DFT results

1. tungsten rhenium oxide WReO$_{4}$ (P2/c, no. 13): r2SCAN centre of the filled O p states -5.83 eV
2. intermetallic Li$_{2}$CaSn (Fm$\bar{3}$m, no. 225): HSE06 energy of formation -0.56 eV/atom
3. potassium magnesium antimonide KMgSb (P4/nmm, no. 129): r2SCAN volume 31.9 Å³/atom; vs lab value: volume = 31.65 Å³/atom (diffraction)
4. UNSe (R-3m): r2SCAN (remark: the magnetic order is undecided) net moment 0.00 μB/atom
5. intermetallic Mg$_{2}$Ir (I4/mmm, no. 139): r2SCAN volume 16.5 Å³/atom
6. silver beryllium phosphide AgBeP (P4/nmm, no. 129): HSEsol net moment 0.00 μB/atom
7. MnIn2O4 (Fd-3m): r2SCAN+U density 6.25 g/cm³
8. Tl6Cr2O7 (P-6): r2SCAN net moment 0.27 μB/atom
9. intermetallic AcNi$_{2}$Sn$_{2}$ (P4/nmm, no. 129): r2SCAN calculated band gap 0.00 eV
10. silver nickel iron fluoride AgNiFeF$_{6}$ (P4$_{2}$nm, no. 102): a test of r2SCAN+U's magnetic order (no splitting calculated) mean altermagnetic splitting in HSE06 0.000 eV
11. intermetallic MnRhIr (I4mm, no. 107): r2SCAN largest atomic moment 3.52 μB, magnetisation 0.00 T, size of the spin polarisation at Fermi level 0.0 %, lead of parallel spins over the best other order -351 meV per magnetic atom
12. Ba$_{2}$NBr (R$\bar{3}$m, no. 166): HSE06 volume 29.3 Å³/atom
13. Ti5Ni11 (Amm2): r2SCAN density 7.74 g/cm³, energy above competing phases 58 meV/atom, cohesive energy 5.05 eV/atom, states at Fermi level 0.73 per eV per atom
14. thallium oxide Tl$_{2}$O (R$\bar{3}$m, no. 166): r2SCAN+rVV10, from the elastic constants longitudinal sound speed of a polycrystal 2.13 km/s, shear sound speed of a polycrystal 1.14 km/s, Debye temperature from the elastic constants 132 K
15. stannite-type Cu$_{2}$MnSnSe$_{4}$: r2SCAN energy of formation -0.49 eV/atom
16. Tm4Ag7In5 (P-43m): PBE (remark: 4f moments left out) net moment 0.00 μB/atom